{"compound": "Bi2O2Te", "space_group": "I4/mmm", "method": "r2SCAN+D4", "volume [Å³ per atom]": 20.1}
{"compound": "sinoite (Si2N2O)", "system": "-3% (001) biaxial strain", "method": "GGA-PBE", "volume [Å³ per atom]": 11.4, "experiment": "unstrained Si2N2O (Cmc21): volume 11.81 Å³/atom (diffraction)"}
{"compound": "trigonal Ti3V3C4", "space_group": "P3m1", "method": "r²SCAN", "remark": "doubtful", "volume [Å³ per atom]": 11.4}
{"compound": "15R-ZnS", "system": "-0.5% uniaxial deformation along [1-100]", "method": "PBE+D3(BJ)", "volume [Å³ per atom]": 19.5, "experiment": "unstrained ZnS (15-layer polytype, R3m): volume 19.85 Å³/atom (diffraction)"}
{"compound": "wurtzite BN", "system": "+3% (0001) biaxial strain", "method": "GFN1-xTB (tight binding)", "volume [Å³ per atom]": 6.2, "experiment": "unstrained BN (F-43m): volume 5.91 Å³/atom (diffraction)"}
{"compound": "tetragonal NiCu2Zn", "space_group": "P4/mmm", "method": "revPBE", "volume [Å³ per atom]": 12.2, "experiment": "volume 12.01 Å³/atom (diffraction)"}
{"compound": "Ga5Al3As2Sb6", "space_group": "Pm", "system": "+1.6% uniaxial strain along [010]", "method": "GGA-PBEsol", "volume [Å³ per atom]": 27.5}
{"compound": "monoclinic Co3Ni", "space_group": "P2/m", "system": "+1.5% uniaxial deformation along [001]", "method": "MACE-MPA-0 (machine-learned potential)", "volume [Å³ per atom]": 11.0}
{"compound": "RuSi2", "space_group": "I4/mmm", "method": "GGA-PBE", "volume [Å³ per atom]": 13.3}
{"compound": "monoclinic ordered AlP0.75As0.25", "space_group": "Cm", "system": "+1.2% (001) biaxial strain", "method": "GFN1-xTB (tight binding)", "volume [Å³ per atom]": 21.7}
{"compound": "tetragonal Cr2Fe2C", "space_group": "P4/mmm", "method": "MACE-MPA-0 (machine-learned potential)", "volume [Å³ per atom]": 10.6}
{"compound": "rhombohedral ordered Mg0.5Zn0.5O", "space_group": "R3m", "method": "DFT-LDA", "volume [Å³ per atom]": 11.5}